Crystal  Space group  Case  expt.  Theory  Remark  Result
ordered Al₁.₅Ga₀.₅O₃  #146  -  Al1.5Ga0.5O3 (alloy, R-3c): band gap 7.88 eV (film, XPS energy-loss onset)  GGA-PBEsol  -  calculated electronic band gap 4.77 eV
TaMoSe4  -  sheet  -  revPBE  doubtful  density of electronic states g(E) within roughly 0.4 eV on either side of the Fermi level 0.507 states/eV per atom
Ga₂InP₃  #156  -  -  B3LYP  -  calculated width of the largest electronic gap close to EF 2.172 eV; calculated gap between the highest occupied and lowest unoccupied levels 2.172 eV
TiPtSiGe  #31  (100) surface, 3.6 Å thick film  -  GGA-PBEsol  -  IP 4.12 eV
BiSb₃Se₆  #160  -  -  PBE+D3  doubtful: it includes the strain energy of another functional's geometry  formation energy -0.29 eV/atom
zinc-blende AlAs  -  -  volume 22.67 Å³/atom (diffraction)  rSCAN  -  average volume per atom 22.8 Å³ per atom
beta-Sn₃N₄  -  (0001) surface, 6.9 Å thick film  Sn3N4 (Fd-3m): ionisation energy 5.9 eV (film)  LAK  -  IP 6.10 eV
CdSb-type ZnAs  -  (010) surface, 3.7 Å thick film  -  vdW-DF2  doubtful: it includes the strain energy of another functional's geometry  E_surf 0.36 J m⁻²
KTaO3  Pm-3m  Ba substituting for K, 25% Ba  -  GGA-PBEsol  doubtful  total spin moment per cell 0.250 μ_B; maximum local spin moment 0.025 μ_B
NbAl₁₂  #204  (001) surface, 11.4 Å thick film  -  GGA-PBEsol  -  average nearest-neighbor distance 2.723 Å; slab thickness d between the centres of the outermost atoms 10.08 Å; minimum interatomic distance 2.630 Å
pyrite-type PdSe₂  -  neutral missing Se atom (v(Se)), Pd-rich case, periodic cell with 24 atoms  -  GGA-PBE  -  defect formation energy 0.58 eV
TlGaSe₂  #140  (100) surface, 7.8 Å thick film  -  DFT-LDA  -  E_surf 0.27 J m⁻²
B33 ZrNi  Cmcm  -  formation enthalpy -101 kJ/mol (298 K, direct synthesis calorimetry)  GGA-PBEsol  doubtful: it includes the strain energy of another functional's geometry  formation energy -0.45 eV/atom
bcc Nb  -  (110) surface, 11.7 Å thick film  work function 4.63 eV ((110) face)  GGA-PBEsol  -  work function Φ 4.63 eV
Sn₄Ge₃Si₅  #8  neutral missing Ge atom (v(Ge)) (next to 3 Si and 1 Sn), periodic cell with 36 atoms  -  DFT-LDA  -  maximum local spin moment 0.000 μ_B
ordered Cd₀.₄Hg₀.₂Zn₀.₄S  #160  (112̄0) surface, 8.0 Å thick film  -  GGA-PBEsol  -  E_surf 0.33 J m⁻²
Mo2SSeTe2  P3m1  In substituting for Mo (next to 3 S and 3 Te), 1 in 8  -  DFT-LDA  doubtful: it includes the strain energy of another functional's geometry  substitution energy E_sub 3.34 eV
TiMo₃N₄  #164  +2% biaxial strain in the (0001) plane  -  PBEsol+SOC  -  density of electronic states g(E) within roughly 0.4 eV on either side of the Fermi level 0.409 states/eV per atom
Si2CGe  P3m1  (11-20) surface, 3.4 Å film  -  GGA-PBE  doubtful: it includes the strain energy of another functional's geometry  E_surf 0.41 J m⁻²
chloromagnesite (MgCl₂)  -  isolated sheet, N = 2 layers  -  PBE+D3(BJ)  -  EA 2.25 eV
K2PtSi2  P-3m1  -  -  r²SCAN  -  average volume per atom 37.2 Å³ per atom
ordered Hg₀.₄Mg₀.₂Zn₀.₄S₀.₄Te₀.₆  #6  -  -  SevenNet-l3i5+D3(BJ) (machine-learned potential)  -  frequency of the highest optical mode at Γ in the computed cell 304.4 cm^-1; energy relative to the composition-weighted average of Hg₂Zn₃S₂Te₃ and Hg₂Mg₃S₂Te₃ in their Cm forms -8.724 meV per atom
WSeTe  -  isolated sheet  -  HSEsol  -  calculated width of the largest electronic gap close to EF 2.011 eV; calculated gap between the highest occupied and lowest unoccupied levels 2.011 eV
CsKH2F4  I422  -  -  HSE06@PBE  -  calculated Eg^dir 8.619 eV